First-principles data

PtNiSi2 in Pmn21, orthorhombic | PBE | maximum first-shell bond length around platinum 2.834 Å
Cs3Cl2Br in Immm | vdW-DF-cx (remark: without LO-TO splitting) | highest phonon wavenumber at q = 0 (without LO–TO splitting) 118 cm⁻¹
Sn2Ta2O7 in Fd-3m, cubic | PBEsol | average volume per atom 13.6 Å3/atom [experiment: volume = 13.08 Å³/atom (diffraction)]
KS3I in R3m, rhombohedral | MACE-MPA-0 (machine-learned potential) (remark: without LO-TO splitting) | highest phonon wavenumber at q = 0 (without LO–TO splitting) 333 cm⁻¹
Co6MnO8 in R-3m, rhombohedral | PBE+U | calculated E_g sampled on the k-grid (possibly larger than the full-zone gap, set to 0 when less than 0.1 eV) 1.83 eV
AgCrO2 in C2/m, monoclinic | r2SCAN | largest local spin magnetic moment μ_spin 2.666 μ_B
trigonal Te | LDA (remark: without LO-TO splitting) | highest phonon wavenumber at q = 0 (without LO–TO splitting) 126 cm⁻¹ [experiment: highest zone-centre phonon = 141 cm⁻¹ (Raman at room temperature)]
Fe2Mo in P63/mmc, hexagonal | PBEsol (remark: doubtful) | cell parameter a 4.612 Å | c-axis lattice parameter 7.634 Å | theoretical density 9.807 g/cm^3 | mean nearest-neighbour (NN) spacing 2.413 Å | shortest Fe nearest-neighbour distance 2.251 Å | maximum first-shell bond length around iron 2.361 Å [experiment: a = 4.745, c = 7.734 Å (powder)]
In2Ga2PSbAs2 in C2, monoclinic, P = 4 GPa | PBE+D3 | calculated energy band gap 0.24 eV
ZrSSe, ultrathin sheet | HSE06 (remark: doubtful) | ionization potential (IP) 6.32 eV
Ta4NbC5 in R-3m, -0.5% biaxial strain in the (0001) plane | PBE | strain component in the direction normal to (0001) 0.374 %
Sr2ZrTiO6 in I4/m, tetragonal, ε_biax = -0.75% in the (100) plane | PBEsol | average volume per atom 12.6 Å3/atom